Simulation summary

UCu2P2 in P-3m1, +2.25% biaxial strain in the (10-10) plane; HISS; calculated band gap: 0.00 eV
InCr$_{2}$TaB$_{4}$ in Pmmm, #47; HSE06; calculated band gap: 0.00 eV
zircon-type ScVO4 in I41/amd, +2% biaxial strain in the (001) plane; HSE06; calculated band gap: 4.28 eV [lab value: unstrained ScVO4 (I41/amd): optical gap 3.49 eV (77 K, lowest band of the luminescence excitation spectrum)]
LaAu2CdGa2 in P-3m1; LDA; calculated band gap: 0.00 eV
CuFeSr$_{2}$O$_{4}$ in C2/m, #12, at a pressure of 1.5 GPa; HSE06; calculated band gap: 2.52 eV
CsCl-type AlRu, [001], [110] shear strain component = +1.5%; HISS; calculated band gap: 0.00 eV [lab value: unstrained AlRu (Pm-3m): band gap 0 eV (metallic, no gap)]
CoBa$_{3}$C$_{4}$ in C2/m, #12; HSEsol; calculated band gap: 0.00 eV
AlTi$_{3}$Mn$_{2}$S$_{8}$ in R$\bar{3}$m, #166; PBEsol+DMFT; calculated band gap: 0.00 eV
AlPdLa in P$\bar{6}$m2, #187; PBEsol; calculated band gap: 0.00 eV
C20H16Br4FeS8Se8 in P-1, +0.5% uniaxial strain along [010]; HSE06+D3(BJ); calculated band gap: 0.00 eV
ordered NbMo$_{0.5}$W$_{0.5}$S$_{4}$ in Pmm2, #25; HSE06+D3(BJ); calculated band gap: 0.00 eV
Ga$_{2}$Fe in Fddd, #70; r2SCAN; calculated band gap: 0.35 eV
AlYGeO$_{5}$ in Pbam, #55, +4.5% (010) biaxial strain; B1WC; calculated band gap: 5.23 eV
Mo$_{5}$Ti$_{3}$ in P4/mmm, #123; HSE12s; calculated band gap: 0.00 eV
Al$_{3}$Cr$_{4}$Nb in P4/mmm, #123; PBEsol; calculated band gap: 0.00 eV
Ag5F4I in I4/m, on the lattice of Ag5F4Br; HSE06; calculated band gap: 1.46 eV